DFT results

Calculations on 3R-molybdenum(IV) selenide (ε_[0001] = -2%, uniaxial) with HSE12 yield a computed bandgap energy of 1.53 eV. Measurements on MoSe2 (3-layer polytype, R3m) find an optical gap of 1.51 eV (nanostructure, 2 layers, photoluminescence).

With hybrid DFT (HSE06), we obtain for Sr2Ca2Sb2S [I4/mmm] a computed bandgap energy of 1.39 eV.

With DFT-PBEsol, we obtain for rhombohedral BaPdAuGa [No. 160] (lattice fixed to that of BaPdCuGa) a stiffness matrix element C13 of 52.34 GPa, a stiffness matrix element C33 of 94.01 GPa, a stiffness matrix element C44 of 18.91 GPa, an isotropic Poisson ratio (VRH) of 0.349, a longitudinal sound speed in the polycrystalline material of 3.414 km s⁻¹ and a v_t (polycrystal) of 1.643 km s⁻¹.

With DFT-PBEsol, we obtain for trigonal Sr₃Nb₂TiO₉ [No. 164] a stiffness matrix element C33 of 289.6 GPa, a stiffness matrix element C44 of 116.5 GPa, an isotropic Poisson ratio (VRH) of 0.276, a longitudinal sound speed in the polycrystalline material of 7.485 km s⁻¹, a v_t (polycrystal) of 4.163 km s⁻¹ and a Debye temperature from elastic constants of 593.5 K.

Calculations on tetragonal La₂VAlO₆ [No. 123] with DFT (r2SCAN) yield a density of states within about 0.2 eV of the Fermi energy of 0.149 states/eV per atom, a spin polarization ratio near the Fermi energy of 100 % and a highest spin moment of any atom of 1.498 μB.

Calculations on PrAgAl3 [I4mm] with DFT (r2SCAN) yield a V/N of 20.7 Å^3/atom.

Calculations on rhombohedral Na₂SrBe₂F₈ [No. 166] with DD-PBE0 yield a computed lowest direct band-gap energy E_dir of 13.01 eV.

Calculations on MgZnO2 [P3m1] with SevenNet-0 (machine-learned potential) yield a V/N of 12.3 Å^3/atom.

With MACE-MPA-0+D3(BJ) (machine-learned potential), we obtain for trigonal In₂Al₄As₅Sb [No. 156] (remark: without LO-TO splitting) an ω_max(Γ) of 360 cm^-1.

With DFT (r2SCAN), we obtain for tetragonal MgScRhPt [No. 131] a computed bandgap energy of 0.00 eV.

Calculations on tetragonal LiHg₂TlS₄ [No. 121] with DFT-PBEsol yield an enthalpy of formation of -0.41 eV atom⁻¹.

With PET-OMat-S (machine-learned potential), we obtain for triclinic NiPtAl₁₂ [No. 2] a V/N of 15.5 Å^3/atom.

With DSH, we obtain for α-niobium(IV) oxide (biaxially strained by +1% in the (001) plane) a computed bandgap energy of 1.48 eV. In experiments on unstrained NbO2 (I41/a), the band gap is 0.88 eV.

Calculations on CaTl2Bi2 [Cmcm] with hybrid DFT (HSE06) yield a ΔE relative to P63/mmc of -71.33 meV per atom.

With r2SCAN-L, we obtain for trigonal Ge₂Sn₃S₂Se₈ [No. 156] (remark: doubtful: it includes the strain energy of another functional's geometry) an enthalpy of formation of -0.29 eV atom⁻¹.

Calculations on BaMgNi5P2 [P4/mmm] with DFT (r2SCAN) yield a density of states within about 0.2 eV of the Fermi energy of 0.625 states/eV per atom.